{"formula": "ordered Cs₁.₅K₀.₅Se", "sg": "P4̄m2", "xc": "PBEsol0", "calculated smallest direct gap [eV]": 3.264}
{"formula": "RbPBr6", "sg": "C2/m", "case": "-1.5% biaxial strain in the (001) plane", "xc": "TPSSh", "calculated smallest direct gap [eV]": 1.497}
{"formula": "Na₂PdS₂", "sg": "Immm", "xc": "HSE", "calculated smallest direct gap [eV]": 2.350}
{"formula": "Ba₂PbS₄Sr", "sg": "P2/m", "xc": "HSE", "calculated smallest direct gap [eV]": 3.194}
{"formula": "AuCuLiPSe₄", "sg": "I4̄", "case": "ε_[001] = +0.5%, uniaxial", "xc": "HSE", "calculated smallest direct gap [eV]": 1.486, "energy relative to the unstrained cell [meV/atom]": 0.054, "uniaxial stress, positive in tension [GPa]": 0.158}
{"formula": "Ag4TiS4", "sg": "I-42m", "case": "on the lattice of Ag4TiSe4", "xc": "LDA", "calculated smallest direct gap [eV]": 1.578}
{"formula": "vacancy-ordered double perovskite Br₆Cs₂Hf", "case": "initial space group: Fm-3m", "xc": "r2SCAN+D3(BJ)", "calculated smallest direct gap [eV]": 3.658}
{"formula": "F₇LuNaY", "sg": "Amm2", "xc": "HSE", "calculated smallest direct gap [eV]": 8.114}
{"formula": "Br₄Rb₂S", "sg": "I4/mmm", "xc": "HSE", "calculated smallest direct gap [eV]": 3.148}
{"formula": "GaAl2N3", "sg": "I-4m2", "case": "at 6 GPa", "xc": "RS-DDH", "calculated smallest direct gap [eV]": 5.203, "experiment": "GaAl2N3 (alloy, P63mc): band gap = 4.87 eV (film, optical transmittance and reflectance)"}
{"formula": "Be₄CdS₂Se₃", "sg": "Imm2", "xc": "HSE12s+SOC", "calculated smallest direct gap [eV]": 3.083}
{"formula": "Ba₂Bi₂Cd", "sg": "Cmc2₁", "xc": "HSE", "calculated smallest direct gap [eV]": 0.442, "hole mass (harmonic mean over directions) [m_e]": 0.157}
{"formula": "Ca₂SSe₂Sn", "sg": "Imm2", "case": "(001)-plane biaxial strain: +1.5%", "xc": "rSCAN", "calculated smallest direct gap [eV]": 1.605}
{"formula": "BCuHg₂S₄", "sg": "I4̄", "case": "ε_[100] = +0.75%, uniaxial", "xc": "r2SCAN+SOC", "calculated smallest direct gap [eV]": 0.401}
{"formula": "tetragonal O₃PbTi", "sg": "P4mm", "case": "+2% biaxial strain parallel to (110), zero out-of-plane strain", "xc": "HLE17", "calculated smallest direct gap [eV]": 2.826}
{"formula": "10H-CSi", "sg": "P3m1", "case": "under 16 GPa", "xc": "HSEsol", "calculated smallest direct gap [eV]": 4.097, "experiment": "CSi (cubic, F-43m) at ambient pressure: smallest direct gap = 6.0 eV (300 K)"}